compound & symmetry & case & functional & remark & result & expt. \\
\hline
La3ZrO & Pm-3m & - & DFT-HSE06 & - & calculated energy gap 0.00 eV & - \\
Mg2EuAs2 & P-3m1 & - & DFT-HSE06 & - & atomic volume 24.6 A^3/atom & - \\
CsTlBr2 & No. 166 & - & DFT-r2SCAN & - & atomic volume 42.7 A^3/atom & - \\
Sb4BNAs4 & I-4 & - & DFT-HSE06 & - & lowest zone-center optical phonon frequency (negative if imaginary) 74.91 cm^-1 & - \\
InBr2I & No. 12 & - & TASK & doubtful & directional harmonic mean hole mass ⟨1/mh*⟩⁻¹ 0.737 mₑ & - \\
In3AlP3Sb & R3m & - & DFT-r2SCAN & - & lattice constant a 4.203 angstrom; cell parameter along the c axis 41.63 angstrom; density 4.584 g/cc; ⟨dNN⟩ 2.555 angstrom; shortest center-to-vertex distance in the Sb coordination polyhedron 2.650 angstrom; distance from Sb to its farthest first-shell neighbor 2.717 angstrom & - \\
chalcopyrite CdSiAs2 & I-42d & +4.5% shear strain between [110] and [001] & DFT-r2SCAN & - & calculated lowest direct band-gap energy E_dir 0.942 eV & unstrained CdSiAs2 (chalcopyrite, I-42d): band gap = 1.6 eV (298 K) \\
Rb2CdF4 & No. 139 & -0.8% (001) biaxial strain & DFT-PBEsol & - & lowest zone-center optical phonon frequency (negative if imaginary) 51.72 cm^-1; orientationally averaged electronic relative permittivity εr,∞ 2.303; isotropically averaged refractive index n(λ → ∞) 1.518; birefringence (ne − no) -0.005 & - \\
B4 MgSe & - & - & BLYP & - & calculated energy gap 2.78 eV & MgSe (zinc blende, F-43m): band gap = 4.05 eV (300 K) \\
Au3In & Pmmn & -2% uniaxial strain along [001] & DFT-PBEsol & - & atomic volume 17.8 A^3/atom & unstrained Au3In (Pmmn): volume = 17.98 Å³/atom (diffraction) \\
MgNbPt2 & No. 123 & - & PET-OMAD-S (machine-learned potential) & - & stiffness matrix element C44 107.3 GPa; Poisson's ratio (Voigt–Reuss–Hill average) 0.286; polycrystalline longitudinal elastic wave velocity vl 4.485 km s⁻¹; polycrystalline transverse sound velocity 2.457 km s⁻¹; ΘD (elastic) 326.0 K & - \\
Sn3WS2Se3 & No. 156 & - & DFT-HSE06 & doubtful: it includes the strain energy of another functional's geometry & ΔHf -0.12 eV/atom & - \\
Mg3Zn3S5Se & No. 156 & - & DFT-PBEsol & - & directional harmonic mean hole mass ⟨1/mh*⟩⁻¹ 0.419 mₑ; G_Hill 22.89 GPa; E_Hill 61.39 GPa; stiffness matrix element C11 98.51 GPa; stiffness matrix element C12 51.30 GPa & - \\
AlTe & No. 225 & +0.75% [001] uniaxial strain & DFT-r2SCAN & - & atomic volume 25.0 A^3/atom & - \\
Ag2Au2SnPbO4 & C2 & +0.5% biaxial strain in the (001) plane & DFT-HSE06 & - & calculated energy gap 1.56 eV & - \\
Rb2TiF6 & No. 225 & - & DFT-PBEsol & - & atomic volume 17.5 A^3/atom & - \\
CsTlAg2Br3Cl & No. 1 & - & DFT-r2SCAN & - & me* 1.45 mₑ & - \\
BeCdSSe & No. 26 & - & r2SCAN+D3(BJ) & - & static εr 8.9 & - \\
Nb10SnPb & No. 12 & -2.25% [100] uniaxial strain & PBEsol+DMFT & - & largest long-lived d-shell local moment in the paramagnetic state 0.142 Bohr magnetons; maximum equal-time d-shell moment 1.751 Bohr magnetons; quasiparticle mass renormalisation 1.115 & - \\
Ga2In5As2Sb5 & No. 160 & - & DFT-r2SCAN & - & density 5.549 g/cc; ⟨dNN⟩ 2.677 angstrom; lattice constant a 4.464 angstrom; cell parameter along the c axis 76.61 angstrom; mean distance d_avg of the 4 nearest atoms from the In site 2.762 angstrom & - \\
ScRuCo2C & No. 123 & +2% biaxial strain in (001), no Poisson relaxation & DFT-PBEsol & - & near-Fermi-level density of states (DOS, window half-width ≈ 0.2 eV) 0.418 states/eV per atom; spin polarization near the Fermi level -46.61 %; largest local spin magnetic moment μ_spin 0.551 Bohr magnetons; E_strained − E_unstrained 15.24 meV per atom; average in-plane stress (tensile positive) 10.07 GPa & - \\
Sc2TiInO & P4/mmm & on the lattice of Sc2TiAlO & DFT-r2SCAN & - & near-Fermi-level density of states (DOS, window half-width ≈ 0.2 eV) 0.652 states/eV per atom; spin polarization near the Fermi level 10.32 %; largest local spin magnetic moment μ_spin 0.646 Bohr magnetons & - \\
Ca2Ta2O7 & No. 12 & - & evGW0@r2SCAN & - & calculated lowest direct band-gap energy E_dir 7.053 eV & - \\
kesterite Cu2CdGeS4 & No. 82 & - & PET-OMat-S (machine-learned potential) & - & G_Hill 27.44 GPa; E_Hill 72.49 GPa; stiffness matrix element C11 89.51 GPa; stiffness matrix element C12 54.54 GPa; stiffness matrix element C13 57.07 GPa; stiffness matrix element C33 91.08 GPa & - \\
GaAl5N6 & No. 157 & - & r2SCAN-L & - & directional harmonic mean hole mass ⟨1/mh*⟩⁻¹ 0.755 mₑ & - \\
ordered Cd0.75Zn0.25Te & No. 8 & - & DFT-HSE06 & - & average bond length from Cd to its 4 closest atoms 2.830 angstrom & - \\
SrWS4 & No. 88 & - & MACE-MPA-0 (machine-learned potential) & - & stiffness matrix element C44 17.59 GPa; Poisson's ratio (Voigt–Reuss–Hill average) 0.328; polycrystalline longitudinal elastic wave velocity vl 3.782 km s⁻¹; polycrystalline transverse sound velocity 1.912 km s⁻¹; ΘD (elastic) 214.4 K & - \\
Ti3MoIr2 & No. 65 & - & BLYP & - & near-Fermi-level density of states (DOS, window half-width ≈ 0.2 eV) 0.459 states/eV per atom & - \\
Sr2MgB2S6 & No. 12 & - & DFT-r2SCAN & - & ΔHf -1.43 eV/atom & - \\
TaNbNi2 & P4/mmm & - & MS0 & - & atomic volume 13.8 A^3/atom & - \\
HfZr2N2 & No. 71 & - & DFT-HSE06 & - & ΔHf -1.51 eV/atom & - \\
fluorite-type LaH2 & Fm-3m & +3% biaxial strain in the (110) plane & DFT-HSE06 & - & near-Fermi-level density of states (DOS, window half-width ≈ 0.2 eV) 0.255 states/eV per atom; ⟨vF⟩ 6.395 10⁵ m/s; E_strained − E_unstrained 11.52 meV per atom; average in-plane stress (tensile positive) 3.960 GPa & - \\